compound & space group & case & functional & compression modulus [GPa] & lab value \\
\hline
K2TaO3(OH) & Cm & - & DFT-r2SCAN & 68 & - \\
ErNb4C5 & P-1 & - & DFT-r2SCAN & 270 & - \\
hexagonal samarium phosphate & - & - & DFT-r2SCAN & 110 & SmPO4 (P21/c): bulk modulus 127 GPa (polycrystal) \\
RbHClF & Cm & - & DFT-r2SCAN & 12 & - \\
Mg2Ag2In & R3m & - & DFT-PBEsol & 67 & - \\
chromium aluminum carbide MAX phase & P63/mmc & - & DFT-r2SCAN & 167 & bulk modulus 138 GPa (polycrystal, ultrasonic speeds of sound) \\
ordered K0.5Na0.5SbS2 & P2/c & - & r2SCAN+rVV10 & 25 & - \\
Mo3ZnGa2B3 & Cmcm & - & DFT-r2SCAN & 220 & - \\
ZnMoN2 & P63mc & - & DFT-r2SCAN & 259 & - \\
sodium lutetium fluoride & I41/amd & - & DFT-r2SCAN & 83 & - \\
He2MgNiF6 & R-3 & - & r2SCAN+U & 66 & - \\
Li6O2(O2) & P31 & - & DFT-r2SCAN & 70 & - \\
GdCo2B6 & Immm & - & DFT-r2SCAN & 238 & - \\
Sr3H3I2Br & Pmm2 & - & r2SCAN+rVV10 & 29 & - \\
Nb3Ga2 & P4/mbm & - & DFT-r2SCAN & 179 & - \\
Na2RuONBr5 & Pmn21 & treated as non-magnetic & r2SCAN+rVV10 & 16 & - \\
DyS2 & P4/nmm & - & DFT-r2SCAN & 100 & - \\
pyrochlore neodymium hafnate & - & - & DFT-r2SCAN & 181 & - \\
KGa2Sn2 & I4/mmm & - & DFT-r2SCAN & 42 & - \\
Ba3Ti3O6(BO3)2 & P31m & - & DFT-r2SCAN & 120 & - \\
ordered Hf0.5Ti0.5O2 & Pca21 & - & DFT-r2SCAN & 156 & Hf0.5Ti0.5O2 (columbite-type (alpha-PbO2), disordered cations, Pbcn): bulk modulus 147 GPa (ceramic, 300 K, high-pressure x-ray diffraction) \\
RbInSiS4 & I222 & - & r2SCAN+rVV10 & 20 & - \\
MgThN2 & R-3m & - & DFT-r2SCAN & 133 & - \\
LuSF & P4/nmm & - & DFT-r2SCAN & 122 & - \\
CeNd2TiO7 & Cmc21 & - & DFT-r2SCAN & 124 & - \\
PbGeTeO6 & P312 & - & DFT-r2SCAN & 116 & - \\
Dy3Sc2S6 & C2/m & - & DFT-r2SCAN & 84 & - \\
TiMoO2(PO4)2 & P4/n & - & r2SCAN+rVV10 & 56 & - \\
LaLuAl2O6 & Pmn21 & - & DFT-r2SCAN & 205 & - \\
Mg2Co5SiB2 & P4/mbm & - & DFT-r2SCAN & 209 & - \\
Na2SiTe4 & P-1 & - & r2SCAN+rVV10 & 12 & - \\
monoclinic lanthanum tantalate & P21/c & - & DFT-r2SCAN & 140 & - \\